Calculated properties

## rhombohedral In2Al5P3Sb4 [R3m]
GGA-PBEsol results
lowest optical phonon at the zone centre (negative if imaginary): 24.71 cm⁻¹

## alpha-gallium nitride
GGA-PBEsol results
lowest optical phonon at the zone centre (negative if imaginary): 136.4 cm⁻¹
mean electronic relative permittivity: 5.905
mean lattice thermal conductivity at 300 K: 224.1 W/(m K)
lattice thermal conductivity across the c axis at 300 K: 226.7 W/(m K)
lattice thermal conductivity along the c axis at 300 K: 219.0 W/(m K)
mean lattice thermal conductivity at 300 K with a single isotope of each element: 304.4 W/(m K)
observed: electronic permittivity 5.35 (wurtzite, high-frequency), thermal conductivity 230 W/(m K) (295 K), thermal conductivity 2 W/(cm K) (single crystal, 1e+18 carriers per cm³, in the basal plane, 298 K, n-type, laser flash), thermal conductivity 200 W/(m K) (along c)

## tetragonal Hf2ZrInC [P4/mmm]
PET-OMat-S (machine-learned potential) results
lowest optical phonon at the zone centre (negative if imaginary): 120.1 cm⁻¹

## orthorhombic AgSnSb2 [Cmmm]
GGA-PBEsol results
lowest optical phonon at the zone centre (negative if imaginary): 48.88 cm⁻¹

## MgNi2B2 [I4/mmm]
GGA-PBEsol results
lowest optical phonon at the zone centre (negative if imaginary): 219.9 cm⁻¹
resistivity from phonons at 300 K (in the basal plane): 15.58 μΩ cm
resistivity from phonons at 300 K (along c): 12.40 μΩ cm
electron-phonon coupling constant λ: 0.399
electrons' mean free path at 300 K: 6.210 nm

## monoclinic Na2NiZnO4 [P2/m], under uniaxial strain of +2.4% in the [100] direction
GGA-PBEsol results
lowest optical phonon at the zone centre (negative if imaginary): 108.8 cm⁻¹

## hexagonal HfSe [P-6m2]
r²SCAN results
lowest optical phonon at the zone centre (negative if imaginary): 209.2 cm⁻¹

## Rb2PbZnF6 [Fm-3m]
GGA-PBEsol results
lowest optical phonon at the zone centre (negative if imaginary): -57.54 cm⁻¹
mean electronic relative permittivity: 2.705
long-wavelength refractive index (mean over directions): 1.645
birefringence (extraordinary less ordinary index): 0.000